{"compound": "K2CuF4", "space_group": "C2/m", "system": "on the lattice of K2AgF4", "method": "optB88-vdW", "largest atomic spin magnetic moment [μ_B]": 0.686}
{"compound": "europium mercury oxide EuHgO2", "space_group": "P6_322", "method": "PBE+U", "largest atomic spin magnetic moment [μ_B]": 6.710}
{"compound": "rhombohedral chromium(III) chloride", "system": "-2.25% uniaxial strain along [11-20], other dimensions held", "method": "rVV10", "largest atomic spin magnetic moment [μ_B]": 2.623, "strain energy [meV per atom]": 2.605, "uniaxial stress (tension positive) [GPa]": -1.701, "expt.": "CrCl3 (R-3): ordered moment = 2.86 μB (for Cr, at 5.5 K, by neutron diffraction, on a single crystal)"}
{"compound": "manganese oxide Mn5O8", "space_group": "C2/m", "system": "-3.6% uniaxial strain along [010]", "method": "TPSS", "largest atomic spin magnetic moment [μ_B]": 3.934, "expt.": "unstrained Mn5O8 (C2/m): ordered moment = 2.4 μB (for Mn, 9 K, neutron powder diffraction)"}
{"compound": "lithium iron palladium oxide Li3Fe3PdO8", "space_group": "R-3m", "system": "+1.6% biaxial strain in the (0001) plane", "method": "HSE06", "largest atomic spin magnetic moment [μ_B]": 4.206}
{"compound": "CrFeCo4Ge2", "space_group": "R-3m", "system": "+2% biaxial strain in the (0001) plane", "method": "PBE", "largest atomic spin magnetic moment [μ_B]": 2.858}
{"compound": "manganese dioxide", "space_group": "Fd-3m", "system": "-2.25% biaxial strain in the (001) plane", "method": "PW91", "largest atomic spin magnetic moment [μ_B]": 2.805, "expt.": "unstrained MnO2 (rutile, P42/mnm): ordered moment = 2.34 μB (for Mn, neutron scattering)"}
{"compound": "magnesium nickel oxide MgNiO2", "space_group": "P-3m1", "method": "revPBE", "largest atomic spin magnetic moment [μ_B]": 1.627}
{"compound": "cesium manganese zinc fluoride Cs2MnZnF6", "space_group": "P4/mmm", "method": "r2SCAN", "largest atomic spin magnetic moment [μ_B]": 4.610}
{"compound": "V2Ir2O7", "space_group": "Fd-3m", "method": "r2SCAN", "largest atomic spin magnetic moment [μ_B]": 1.870}
{"compound": "Na2Fe2Ge2O7", "space_group": "Ama2", "method": "PBE+U", "largest atomic spin magnetic moment [μ_B]": 3.710}
{"compound": "sodium manganese dioxide", "space_group": "P-1", "method": "PBE", "largest atomic spin magnetic moment [μ_B]": 3.428, "expt.": "ordered moment = 2.92 μB (for Mn, neutron powder diffraction)"}